Simulation summary

At the PBEsol level, epsilon-Ti₂N (P4₂/mnm) shows a unit-cell parameter a of 4.909 Å, a cell length c of 3.008 Å, a volumetric mass density of 5.028 g/cm^3, an average nearest-neighbor distance ⟨d_NN⟩ of 2.061 Å and a minimum nearest-neighbour distance of 2.061 Å. In experiments on Ti2N (P42/mnm), a = 4.946, c = 3.03 Å (β, TiO2 type) and the density is 4.913 g/cm³ (X-ray density).

According to r2SCAN, SnHfZrPb₃O₉ (Pm) has a m_h* (harmonic average over directions) of 0.795 m_0 and an excess enthalpy over a mechanical mixture of Amm2 Pb₃ZrSn₂O₉ and Amm2 Pb₃ZrHf₂O₉ of -3.981 meV atom⁻¹.

According to RPBE, a sulfur-for-oxygen substitution in BiY₂O₂ (I4/mmm) (25% S doping) has a DOS near E_F (about ±0.4 eV) of 0.171 states/eV per atom.

According to r2SCAN, Hg₃CdMg₂Te₆ (C2) has a formation energy from the elements of -0.53 eV atom⁻¹.

According to LAK, Hg₂SSe (P3m1) (remark: doubtful: it includes the strain energy of another functional's geometry) has a formation energy from the elements of -0.03 eV atom⁻¹.

At the RPBE level, a neutral aluminum-on-indium antisite in AlGaIn₂O₆ (P6̄m2) (30-atom host supercell, chemical potentials taken from the elemental phases) (remark: doubtful: it includes the strain energy of another functional's geometry) shows a formation energy E_f of -3.73 eV.

At the HSE06+D3(BJ) level, ZnHgSeTe(112̄0) surface (P3m1) (thickness t = 8.6 Å) shows a computed band-gap energy of 1.88 eV.

At the HSE06 level, the (010) surface of MgGeP2 (Pna21) (16.3 Å film) shows a computed band-gap energy of 2.10 eV. Measurements on bulk MgGeP2 (sphalerite, F-43m) find a band gap of 2.0 eV.

According to r2SCAN, a neutral phosphorus vacancy defect in Al₃PAs₂ (P3m1) (24-atom simulation cell) (remark: doubtful: the moment doesn't fit the electron count, so bands are partly filled on this k-mesh) has a net magnetic moment of the simulation cell (spin only) of 0.778 μB and a maximum spin magnetic moment on a single atom of 0.056 μB.

At the LDA level, FeLiSSe (P3m1) shows a DOS near E_F (about ±0.2 eV) of 0.560 states/eV per atom, an average band velocity magnitude at E_F of 4.113 10⁵ m/s, a c11 of 104.0 GPa, a c12 of 98.94 GPa, a c13 of 39.24 GPa and a c33 of 104.1 GPa.

At the PET-MAD-S 1.6 (machine-learned potential) level, AlIn₄P₃SbAs (Pm) shows an average volume per atom of 26.8 Å³ per atom.

At the HSE03 level, the (100) surface of In3AsSb2 (Imm2) (9.2 Å film) shows a computed lowest direct bandgap of 1.155 eV.

At the LAK level, AlGaN₂(112̄0) surface (P3m1) (thickness t = 9.4 Å) shows an ionisation energy of 6.08 eV.

At the rev-vdW-DF2 level, a 2D form of β-GaSe (2 layers thick) shows an ionisation energy of 5.68 eV. In experiments on GaSe (P-6m2), the ionisation energy is 5.4 eV (ultraviolet photoemission in ultrahigh vacuum).

At the r2SCAN level, Pb₂SSe(100) surface (P4/nmm) (thickness t = 4.2 Å) shows a computed band-gap energy of 1.90 eV. In the lab, bulk PbS0.5Se0.5 (alloy, Fm-3m) shows a band gap of 0.33 eV (300 K).

At the PBE level, Y₂K₂SO₃ (Pm) (remark: doubtful: it includes the strain energy of another functional's geometry) shows an excess enthalpy over a mechanical mixture of R3̄m KYS₂ and R3̄m KYO₂ of 72.99 meV atom⁻¹.

According to PBE, Bi₂Sb₂Te₅Se(010) surface (Cm) (thickness t = 8.6 Å) has an EA of 4.03 eV.

At the PBEsol+D3(BJ) level, BiSbSe₂Te (P2/m) (remark: doubtful: it includes the strain energy of another functional's geometry) shows a formation energy from the elements of -0.26 eV atom⁻¹.

According to r²SCAN+SOC, the (001) surface of ThPd (Pnma) (11.6 Å film) (remark: doubtful: it includes the strain energy of another functional's geometry) has a surface energy per unit area of 1.49 J/m^2.

At the PET-OMat-S (machine-learned potential) level, a neutral Fe vacancy in Fe2CoNi (P4/mmm) (32-atom cell, from the pure elements) shows a formation energy E_f of 1.34 eV.

At the LDA level, Zr10AlGaSn6 (P-31m) shows a formation energy from the elements of -0.71 eV atom⁻¹.

At the PBE level, MoZrN₂(112̄0) surface (P6̄m2) (thickness t = 4.5 Å) (remark: doubtful: it includes the strain energy of another functional's geometry) shows a surface energy per unit area of 1.61 J/m^2.

According to LDA, a 2D form of beta-InSe (P6₃/mmc) (3 layers thick) has a cleavage energy of 0.15 J/m^2.

At the PET-OMat-S (machine-learned potential) level, the (11-20) surface of MgCdZn3S5 (R3m) (3.9 Å film) shows a surface energy per unit area of 0.31 J/m^2.